First-principles data

[r2SCAN] intermetallic Li4BaAl (space group Cmcm): formation energy from the elements = -0.04 eV atom⁻¹
[r2SCAN+rVV10] potassium oxide (K2O2) (space group P63/mmc): total magnetic moment per atom = 0.00 μB per atom
[r2SCAN, of the electrons alone, at long wavelengths] LaTeCl (space group P4/nmm): index of refraction (n) = 2.726, birefringence = 0.236
[r2SCAN] scandium tin hydride (ScSnH) (space group P-6m2): ρ = 5.60 g/cc, signed distance to the hull of all other phases (positive above) = -4 meV/atom, atomisation energy per atom = 3.82 eV atom⁻¹, N(EF) = 0.22 per eV per atom
[r2SCAN] TlCdAsTe3 (space group R3m): atomic volume = 32.8 Å³/atom
[r2SCAN] yttrium bismuth protactinium oxide (Y2BiPa3O12) (space group Cmmm): static k value = 29.4
[r2SCAN+D4] Hg2SCN (space group C2/m): total magnetic moment per atom = 0.00 μB per atom
[r2SCAN] intermetallic Pd4HgPb7 (space group P-43m): α_sol (flat surface) = 21 %, plasmonic FOM (−Re ε/Im ε) at 633 nm = 1.83, 633 nm reflectivity = 82 %, T_vis (daylight, 10 nm thick film) = 33 %
[r2SCAN+rVV10] intermetallic Na2TlBi (space group Fm-3m): ρ = 7.01 g/cc, signed distance to the hull of all other phases (positive above) = -28 meV/atom, atomisation energy per atom = 2.16 eV atom⁻¹
[r2SCAN] CsWO2F3 (space group Ima2): ion-clamped dielectric constant = 2.46, lowest zone-center optical phonon frequency = 36 cm^-1, max. Gamma-point phonon frequency (incl. LO/TO splitting) = 1016 cm^-1
[PBE] NaPoI (space group P4/nmm), wavelength: 633, thickness: 10: lowest principal plasma energy = 0.03 eV, width of the transparency window above the lowest plasmon = 1.14 eV, 633 nm reflectivity = 66 %, plasmonic FOM (−Re ε/Im ε) at 633 nm = 7.65, CIE 1976 lightness (L*) = 85, a* (redness/greenness) = -1
[r2SCAN] TaSbO4 (space group Cc): computed Eg (direct) = 3.19 eV; vs expt.: TaSbO4 (Pna21): band gap = 3.7 eV (powder, diffuse reflectance)
[Boltzmann equation in PBEsol] barium lutetium fluoride (BaLu2F8) (space group C2/m): average lattice thermal conductivity at 300 K from the Boltzmann transport equation (PBEsol) = 2.67 W/(m·K)
[r2SCAN] mercury zirconium oxide (HgZrO3) (space group R-3c): total magnetic moment per atom = 0.00 μB per atom
[r2SCAN] lithium holmium nickel boride (LiHo2Ni2B6) (space group Cmmm): ρ = 7.37 g/cc, signed distance to the hull of all other phases (positive above) = 42 meV/atom, N(EF) = 0.23 per eV per atom
[r2SCAN] LiNiAs (space group Pnma): ρ = 5.62 g/cc, signed distance to the hull of all other phases (positive above) = -21 meV/atom, atomisation energy per atom = 3.62 eV atom⁻¹, N(EF) = 0.47 per eV per atom
[r2SCAN] PrB4C2 (space group I4/mmm) (remark: 4f moments left out): total magnetic moment per atom = 0.00 μB per atom
[r2SCAN+rVV10] KBaInBr4 (space group Cc): ρ = 4.33 g/cc, signed distance to the hull of all other phases (positive above) = 21 meV/atom, atomisation energy per atom = 3.53 eV atom⁻¹
[r2SCAN] sodium magnesium indium sulfide (NaMg2InS4) (space group Cmmm): formation energy from the elements = -1.36 eV atom⁻¹
[HSE06] bismuth molybdenum oxide (Bi2MoO6) (space group Fmm2): static k value = 27.9
[r2SCAN] potassium bismuth oxide (K3BiO4) (space group P2/c): computed Eg (direct) = 1.65 eV
[r2SCAN] LuHf2Rh2Sb3 (space group P3m1): total magnetic moment per atom = 0.00 μB per atom
[r2SCAN+rVV10] KBO2 (space group R-3c) (remark: without LO-TO splitting): highest Γ-point phonon frequency = 1550 cm^-1
[r2SCAN+rVV10] Hg3HfTe2F6 (space group P-3m1) (remark: without LO-TO splitting): highest Γ-point phonon frequency = 596 cm^-1
[r2SCAN] Sb2S3 (space group C2/m): atomic volume = 27.0 Å³/atom; vs expt.: Sb2S3 (Pnma): volume = 24.37 Å³/atom (diffraction)
[r2SCAN] 413 MAX phase AlTi4N3: formation energy from the elements = -1.64 eV atom⁻¹
[r2SCAN] Sc3C2Cl (space group P-3m1), temperature: 600, doping: 21: electron transport effective mass at 600 K and a carrier density of 10²¹ cm⁻³ = 0.73 m0, Nv*K* at 600 K for an electron density of 10²¹ cm⁻³ = 2.9, n-type PF_max (best axis, 600 K, τ = 10 fs) = 47.4 μW/(cm K²), conductivity mass for p-type doping of 10²¹ cm⁻³ at 600 K = 1.40 m0, complexity factor Nv*K* for p-type doping of 10²¹ carriers/cm³ at 600 K = 6.5, doping-optimized p-type power factor along the most favorable axis at 600 K for a 10 fs scattering time = 116.5 μW/(cm K²)
[r2SCAN] KNbO3 (space group C2/m), window: 120 400: absolute Raman efficiency of the dominant line in the 120–400 cm⁻¹ window = 37.7 10⁻⁹ per cm and steradian, total Raman dS/dΩ (non-LO modes, 120–400 cm⁻¹) = 375.1 10⁻⁹ per cm and steradian, Raman area ratio A_peak/A_total (strongest peak within 120–400 cm⁻¹ over full spectrum) = 3 %, highest Γ-point phonon frequency without LO–TO splitting = 890 cm^-1; vs expt.: KNbO3 (orthorhombic perovskite, Amm2): highest zone-centre phonon = 602 cm⁻¹ (ceramic, 300 K, Raman scattering)
[derived from perturbation theory for the dielectric response (r2SCAN)] α-GeSe (space group Pnma): difference between the in-plane principal refractive indices = 0.143
[r2SCAN] TlBO3 (space group R-3c): ρ = 7.58 g/cc, signed distance to the hull of all other phases (positive above) = -33 meV/atom, atomisation energy per atom = 5.06 eV atom⁻¹
[r2SCAN] calcium scandium oxide (CaSc2O4) (space group Fd-3m): atomic volume = 13.3 Å³/atom; vs expt.: CaSc2O4 (Pnma): volume = 12.20 Å³/atom (diffraction)
[r2SCAN] lithium barium chloride (LiBaCl3) (space group Imma) (remark: without LO-TO splitting): highest Γ-point phonon frequency = 314 cm^-1